HSE06 run on SrCaNI [P-6m2, #187] finished: computed lowest direct bandgap = 3.138 eV
HSE06 run on HfO2 [Pa-3, #205], same cell size and shape as RuO2 finished: computed energy band gap = 5.73 eV [experiment: unstrained HfO2 (monoclinic, P21/c): band gap = 5.7 eV]
SevenNet-l3i5+D3(BJ) (machine-learned potential) run on chalcopyrite ZnSnN2 [I-42d], at 7.5 GPa finished: V/N = 13.0 Å3/atom
PBEsol run on Zr4PdAg [P4/mmm] finished: second-order elastic constant C33 = 143.7 GPa, second-order elastic constant C44 = 71.37 GPa, Drude plasma energy ħω_p averaged over directions = 3.875 eV, intraband plasma frequency ωp (E ∥ ab) = 4.089 eV, Drude ħω_p (c-axis component) = 3.407 eV, ρ0λ averaged over transport directions = 17.69 10⁻¹⁶ Ω m²
MS2 run on Mo2Al3 [Fdd2, #43], same cell size and shape as Nb2Al3 finished: mean density of states in a window of roughly ±0.2 eV centred on EF = 0.719 states/eV per atom
HSE06 run on Mn3Si [Fm-3m] finished: V/N = 10.8 Å3/atom [experiment: volume = 11.67 Å³/atom (diffraction)]
PBEsol run on BeHg3S2Se2 [Fmm2, #42] finished: incompressibility = 62 GPa
MS-B86bl run on ordered CsYMg0.5Cd0.5Se3 [Amm2, #38] (remark: doubtful: it includes the strain energy of another functional's geometry) finished: ΔEf = -1.52 eV per atom
r²SCAN+D3(BJ) run on ordered Ga0.875Al0.125S [P3m1, #156] finished: V/N = 21.5 Å3/atom
r²SCAN+D3(BJ) run on RbIF2 [P6_3/mmc, #194] (remark: doubtful: it includes the strain energy of another functional's geometry) finished: ΔEf = -2.07 eV per atom
optPBE-vdW run on ceria (CeO2), +1.5% equibiaxial strain in (111), other strain components zero finished: strain-induced change in total energy = 6.124 meV atom⁻¹, avg. in-plane stress (+ = tension) = 5.141 GPa
MS-PBEl run on ordered Zr0.25Ti0.75N [Pmmm, #47] finished: mean density of states in a window of roughly ±0.2 eV centred on EF = 0.385 states/eV per atom